Simulation summary

formula	symmetry	case	functional	remark	result	expt.
C54 TiSi2	Fddd, orthorhombic	-	PBEsol	-	V/N 14 Å³ per atom	volume = 14.14 Å³/atom (diffraction)
In2SSe2	Cm, monoclinic	2D sheet, layer number N = 1	LDA	doubtful: it includes the strain energy of another functional's geometry	formation energy per atom -0.5 eV/atom	-
CuSO4	Cmcm, orthorhombic	-	PBE+U	-	net magnetization 0.2 μB per atom	-
anatase (TiO2)	-	tantalum-on-titanium substitution (Ta_{Ti}), 1 out of 10	revPBE	doubtful: it includes the strain energy of another functional's geometry	substitutional energy 0.7 eV	-
ordered SnS0.5Se1.5	C2/m, monoclinic	2D sheet, 2-layer slab	PET-MAD-S 1.6+D3(BJ) (machine-learned potential)	-	cleaving energy 0.3 J m-2	-
HfTiN	Cmmm, orthorhombic	neutral titanium vacancy (V_{Ti}), 24 atoms/cell	PBEsol	-	DOS near EF (about ±0.4 eV) 0.563 states/eV per atom	-
LuBiAl2O6	R3	Sn substituting for Bi, 1 in 4	PET-OMat-S+D3(BJ) (machine-learned potential)	-	substitutional energy 0.5 eV	-
ordered Mg0.5Cd0.5O	P4/mmm, tetragonal	-	SevenNet-l3i5 (machine-learned potential)	-	V/N 12 Å³ per atom	-
MgZn2Cd2O5	Cm, monoclinic	-	SevenNet-0 (machine-learned potential)	-	aggregate shear-wave velocity VS 2.375 km s⁻¹; θD from the mean sound velocity 330.3 K	-
(0001) hcp Ni surface	P63/mmc, hexagonal	18.1 Å thick	PBEsol	-	work function 5.2 eV	Ni (Fm-3m): work function = 5.15 eV (clean metal electrode)
(001) ThB12 surface	Fm-3m, cubic	11.3 Å thick	r²SCAN	-	average nearest-neighbour interatomic distance 1.785 Å; film thickness (nucleus to nucleus) 9.669 Å; smallest interatomic separation 1.661 Å	-
CuO	P42/mmc, tetragonal	nitrogen-on-oxygen substitution (N_{O}), with 12.5% nitrogen	LDA	-	a-axis length 2.855 Å; unit-cell parameter c 5.041 Å; mean dopant-site bond length (CN = 4) 1.880 Å; relative change in volume per atom -0.684 %	-
Li2BaCaH6	Fm-3m, cubic	-	LDA	-	orientationally averaged electronic relative permittivity εr,∞ 5.626; n_avg (long-wavelength limit, mean over directions) 2.372; optical anisotropy Δn (ne − no) 0.000	-
BaMg2Tl	Fm-3m, cubic	-	r²SCAN	doubtful	DOS near EF (about ±0.2 eV) 0.333 states/eV per atom	-
α-PbO	-	2D sheet, 4-layer slab	HSE06@PBE	-	theoretical direct band gap 2.937 eV	bulk PbO (P4/nmm): smallest direct gap = 2.84 eV (300 K, optical absorption)
Hf2ZrSiO8	I-4, tetragonal	-	PBEsol	-	mass density 7.949 g/cm³; average nearest-neighbour interatomic distance 1.882 Å; a-axis length 4.934 Å; unit-cell parameter c 10.37 Å; average distance from Si to its 4 nearest neighbors 1.671 Å; average distance from Zr to its 4 nearest neighbors 2.025 Å	-
SnSi5	P21/m, monoclinic	neutral silicon vacancy (V_{Si}) (site 1 of 5), 24-atom simulation cell, Sn-rich chemical potentials	PBEsol	-	defect formation energy 2.1 eV	-
(001) pyrite-type PdSe2 surface	-	9.4 Å thick	LDA	doubtful: it includes the strain energy of another functional's geometry	specific surface energy 0.5 J m-2	-
Mg3FeF8	Cmmm, orthorhombic	neutral fluorine vacancy (V_{F}) (site 1 of 3), 24-atom cell, chemical potentials of the pure elements	PW91	doubtful: it includes the strain energy of another functional's geometry	defect formation energy 5.8 eV	-
Ta2WRu	P4/mmm, tetragonal	-	MACE-MPA-0 (machine-learned potential)	-	Hill shear modulus 116.3 GPa; polycrystalline Young's modulus (Hill) 307.2 GPa; elastic constant C11 465.7 GPa; elastic constant C12 199.7 GPa; elastic constant C13 191.2 GPa; elastic constant C33 473.9 GPa	-
WTiS2Te2	P-6m2, hexagonal	-	HSE06	-	maximum site-projected spin moment 0.342 μ_B	-
(001) rutile HfO2 surface	-	6.4 Å thick	PBE	-	conduction band minimum below the vacuum level 2.2 eV	HfO2 (phase not stated): electron affinity = 2.5 eV
Mg2TiGeO6	R3	neutral Ge interstitial, 40-atom cell, from the pure elements	PBEsol	-	defect formation energy 5.1 eV	-
cubic K2AgSbCl6	-	-	PBEsol	-	mass density 3.002 g/cm³; average nearest-neighbour interatomic distance 2.834 Å; a-axis length 10.48 Å; average distance from K to its 12 nearest neighbors 3.706 Å	-